t-selenium by PBEsol+D3(BJ) -> arithmetic mean of the Voigt and Reuss shear moduli 29.48 GPa, VRH Young's modulus 72.13 GPa, C11 61.22 GPa, C12 14.87 GPa, C13 40.39 GPa, C33 126.4 GPa [experimental value: shear modulus 9.2 GPa (trigonal, isotropic value for single-crystal data), Young's modulus 23.4 GPa (hexagonal, isotropic average of single-crystal elastic constants, ultrasonics), C11 18.7 GPa (hexagonal, single crystal, 300 K), C12 7.1 GPa (hexagonal, single crystal, 300 K), C13 26.2 GPa (hexagonal, single crystal, 300 K), C33 83.6 GPa (single crystal)]
trigonal Y2InN3 (space group P-3m1, No. 164) by PET-OMat-S (machine-learned potential) -> arithmetic mean of the Voigt and Reuss shear moduli 85.17 GPa, VRH Young's modulus 215.3 GPa, C11 293.8 GPa, C12 94.09 GPa, C13 77.87 GPa, C33 280.6 GPa